At the GGA-PBEsol level, beta-SrCN2 shows a bulk modulus of 63 GPa.

According to PET-OMAD-S (machine-learned potential), B5Al2P4As3 [R3m] has an elastic constant C44 of 62.15 GPa, a Poisson's ratio (Hill average) of 0.244, a Vickers hardness (empirical estimate) of 10.59 GPa, a longitudinal speed of sound in a polycrystal of 7.487 km/s, a transverse speed of sound in a polycrystal of 4.355 km/s and an elastic Debye temperature of 588.0 K.

According to PBEsol+D3(BJ), In2GaP3 [P3m1] (-2.25% biaxial strain in the (0001) plane, other dimensions held) has an energy relative to the unstrained cell of 14.82 meV/atom and a mean in-plane stress, positive in tension of -4.571 GPa.

At the r²SCAN level, Co2TaTiSi2 [Amm2, no. 38] (biaxial ε∥ = -3.6%, (010) plane) shows a lowest optical phonon at the zone centre (negative if imaginary) of 97.92 cm⁻¹.

According to HISS+SOC, PdRu2Hf3 [P4/mmm, no. 123] has a calculated band gap of 0.00 eV.

According to r²SCAN, BeCd2SeTe2 [Imm2, no. 44] has a density of 5.504 g/cm³, a mean distance to the nearest neighbour of 2.589 Å, a lattice constant a of 4.244 Å, a lattice constant b of 4.301 Å, a lattice constant c of 18.77 Å and a mean distance from the Be site to its 4 nearest neighbours of 2.446 Å.

According to HSE, La2MgSc [Pmm2, no. 25] has a density of states within about 0.2 eV of the Fermi level of 1.109 states/eV per atom and a mean Fermi velocity of 2.588 10⁵ m/s.

At the GW (G₀W₀@PBEsol) level, MgLi2C2O6 [R-3m, no. 166] shows a calculated band gap of 6.59 eV.

According to HSE, NiAs-type MgTe [P63/mmc, no. 194] (sheared by +4.5% between the [1-100] and [11-20] axes) has a calculated smallest direct gap of 2.707 eV. Measurements on unstrained MgTe (F-43m) find a band gap of 3.6 eV.

At the LAK level, MnP-type NiSi [Pnma, no. 62] shows a density of states within about 0.4 eV of the Fermi level of 0.264 states/eV per atom.

According to TASK, AlIn4CuTe8 [P-42m, no. 111] (remark: doubtful) has a hole mass (harmonic mean over directions) of 0.500 m_e.

At the GGA-PBEsol level, PbAgBaNaSe4 [I-4, no. 82] shows a lowest optical phonon at the zone centre (negative if imaginary) of 37.08 cm⁻¹.

At the SevenNet-l3i5 (machine-learned potential) level, SnBa2O4 [Pbam, no. 55] shows a bulk modulus of 93 GPa.

At the HSE level, TiZr2HfO8 [I-42m, no. 121] (biaxial ε∥ = -1%, (001) plane) shows a strain normal to the (001) plane of 0.618 %.

According to r²SCAN, CuPb2As3 [Cc] (+1.5% biaxial strain in the (010) plane) has a longest distance from As to its first shell of neighbours of 2.405 Å and a strain normal to the (010) plane of -1.155 %.

At the r²SCAN level, CsNbF6 [R-3m] shows a calculated smallest direct gap of 6.184 eV.

According to PBEsol+D3, CrB-type CaSi has a volume of 22.6 Å³ per atom. Measurements on it find a volume of 24.22 Å³/atom (diffraction).

According to HSE06+D3(BJ), Bi4S4I3Cl [P3m1, no. 156] has a bulk modulus of 27 GPa.

At the GGA-PBEsol level, AcCsSe2 [P63/mmc, no. 194] (biaxial ε∥ = -0.8%, (11-20) plane) shows a volume of 36.9 Å³ per atom.

According to GGA-PBEsol, NbW [Fd-3m] (-1% uniaxial strain along [001]) has a lowest optical phonon at the zone centre (negative if imaginary) of 172.3 cm⁻¹.

At the mTASK level, Hf2SnSTe4Se [P1] shows a density of states within about 0.4 eV of the Fermi level of 0.317 states/eV per atom.

According to r2SCAN+rVV10, Zn4Co2Mn [R-3m, no. 166] has a volume of 12.7 Å³ per atom.

At the GFN1-xTB (tight binding) level, In5NP2As2 [R3m, no. 160] (under 3 GPa pressure) shows a volume of 23.8 Å³ per atom.

According to rSCAN, In4AuNi [P4/mmm, no. 123] (remark: doubtful: it includes the strain energy of another functional's geometry) has an energy of mixing from AuIn2 and NiIn2 in the Fm-3m structure of 1.755 meV/atom.